Q: What does r2SCANh give for Heusler Ni2TiGa (Fm-3m)?
A: The unit-cell edge length a is 5.818 Å.
Measurements on Ni2TiGa (Fm-3m) find a = 5.88 Å (diffraction).

Q: What does HSEsol give for KF (potassium fluoride) (Fm-3m) (remark: without LO-TO splitting)?
A: The highest phonon wavenumber at q = 0 (without LO–TO splitting) is 187 cm⁻¹.
When it is measured, the highest zone-centre phonon is 185.8 cm⁻¹.

Task: estimate the vdW-DF3-opt2 result for B2 ScRu (Pm-3m).
Answer: volume per atom 16.1 A^3/atom
As measured, ScRu (Pm-3m) has a volume of 16.43 Å³/atom (diffraction).

Task: estimate the B3LYP result for α-MgH2 (P42/mnm).
Answer: unit-cell edge length a 4.514 Å and cell length c 2.988 Å
As measured, MgH2 (P42/mnm) has a = 4.501, c = 3.01 Å (α, rutile).

Q: What does B3LYP give for beta-nickel monoaluminide?
A: The shear modulus (isotropic average) is 73.6 GPa, the polycrystalline Young's modulus E is 191 GPa, the ν (polycrystalline) is 0.298, the second-order elastic constant C11 is 218 GPa, the second-order elastic constant C12 is 128 GPa and the second-order elastic constant C13 is 128 GPa.
Measurements on NiAl (Pm-3m) find a shear modulus of 76 GPa, a Young's modulus of 206 GPa (B2), a Poisson's ratio of 0.313 (polycrystal, 295 K), a C11 of 212 GPa and a C12 of 143 GPa (B2, single crystal, 298 K).

Q: What does r2SCAN0 give for A15 Cr3Ga (Pm-3n)?
A: The unit-cell edge length a is 5.006 Å.
In experiments on it, a = 4.645 Å (Cr3Si type).

Task: estimate the SCAN result for B2 LaMg (Pm-3m).
Answer: volume per atom 31.1 A^3/atom
In experiments on it, the volume is 31.17 Å³/atom (diffraction).

Q: What does vdW-DF-cx give for orthorhombic praseodymium scandate?
A: The unit-cell edge length a is 5.791 Å, the cell length b is 8.014 Å and the cell length c is 5.593 Å.
Experiment gives PrScO3 (Pnma) a = 5.78, b = 8.024, c = 5.607 Å (orthorhombic perovskite, Pnma setting, powder X-ray diffraction, on the paper's own axes).

Task: estimate the rev-vdW-DF2 result for Mo2BC (Cmcm).
Answer: shear modulus (isotropic average) 189 GPa, polycrystalline Young's modulus E 474 GPa, ν (polycrystalline) 0.257, second-order elastic constant C11 537 GPa, second-order elastic constant C12 210 GPa and second-order elastic constant C13 223 GPa
When Mo2BC (Cmcm) is measured, the Young's modulus is 460 GPa (orthorhombic).

Q: What does optB88-vdW give for B1 sodium chloride?
A: The incompressibility is 27 GPa.
Measurements on it find a bulk modulus of 26.6 GPa (4.2 K).

Q: What does rVV10 give for α-Ta2C (P-3m1)?
A: The unit-cell edge length a is 3.138 Å and the cell length c is 4.990 Å.
Experiment gives Ta2C (P-3m1) a = 3.097, c = 4.94 Å.

Task: estimate the G₀W₀@r2SCAN result for TiS₃ (titanium trisulfide) (P2₁/m) (cell and ions relaxed in r2SCAN+rVV10).
Answer: theoretical energy band gap 1.12 eV
When it is measured, the optical gap is 1.07 eV (at an unstated temperature, from the photocurrent's spectrum, on interconnected ribbons).

Q: What does MS2 give for Ba₃Ho₂P₄S₁₆ (Pbcn)?
A: The unit-cell edge length a is 19.238 Å, the cell length b is 10.337 Å and the cell length c is 12.674 Å.
Measurements on Ba3Ho2P4S16 (Pbcn) find a = 19.088, b = 10.248, c = 12.565 Å (293 K, diffraction, on the paper's own axes).

Q: What does HSE06+D3 give for Ni2In-type MnPtGa?
A: The Mn spin moment is 4.19 μ_B.

Q: What does optB88-vdW give for CeB4 (P4/mbm)?
A: The magnetic moment is 0.00 μB per atom.

Task: estimate the revPBE+D3 result for matlockite-type lead fluorobromide.
Answer: unit-cell edge length a 4.202 Å and cell length c 7.596 Å
As measured, PbBrF (P4/nmm) has a = 4.188, c = 7.605 Å (tetragonal).